compound  space group  case  theory  remark  result  expt.
BaH2In2  P-3m1, No. 164  -  DFT (r2SCAN)  -  formation energy -0.5 eV per atom  -
NbO6Sr2Ti  I4/m, No. 87  under uniaxial strain of +1% in the [110] direction  HSEsol  -  calculated band gap 0.0 eV  -
Rb2CaCdF6  Fm-3m  -  AK13  -  mean electron effective mass 1.03 electron masses  -
Fe4Pt5  I4/mmm, No. 139  -  DFT (PBEsol)  -  lowest optical phonon at the zone centre (negative if imaginary) 73.84 cm⁻¹  -
CoCuRuW  Pmmm, No. 47  -  DFT (PBEsol)  -  formation energy 0.1 eV per atom  -
ordered Hf0.5Zr1.5Pd  P4mm, No. 99  -  DFT (PBEsol)  without LO-TO splitting  highest zone-center phonon frequency 222 cm⁻¹  -
Cl2F2KRb  Cmcm, No. 63  -  DD-r2SCANH+SOC  -  calculated band gap 6.8 eV  -
Mo4TaW3  Pmmm, No. 47  (100) in-plane biaxial strain of +0.75%  rev-vdW-DF2  -  density of states within about 0.2 eV of the Fermi level 0.544 states/eV per atom  -
Hg6S3Se2Te  P31m, No. 157  -  PBEsol+D3  -  calculated band gap 0.0 eV  -
AgAu3Zn4  R-3m, No. 166  at a pressure of 20 GPa  hybrid DFT (HSE06)  -  lowest optical phonon at the zone centre (negative if imaginary) 64.51 cm⁻¹  -
AlGaZn  F-43m, No. 216  -  DFT (r2SCAN)  -  resistivity at 300 K 10 μΩ cm  -
Al4Te3S  Cm  -  r2SCAN+D3(BJ)-ATM  -  formation energy -0.5 eV per atom  -
A15 AuV3  -  (001) in-plane biaxial strain of +1.2%  r2SCAN+SOC  -  volume 14 Å³ per atom  unstrained AuV3 (Pm-3m): volume 15.57 Å³/atom (diffraction)
AgCaMgY  F-43m, No. 216  under uniaxial strain of +1.2% in the [110] direction  PET-OMat-S (machine-learned potential)  without LO-TO splitting  highest zone-center phonon frequency 218 cm⁻¹  -
Cu4IrTa  F-43m, No. 216  -  DFT (PBEsol)  without LO-TO splitting  highest zone-center phonon frequency 404 cm⁻¹  -
GaNi2Ti3  P4/mmm, No. 123  -  hybrid DFT (HSE06)  -  formation energy -0.4 eV per atom  -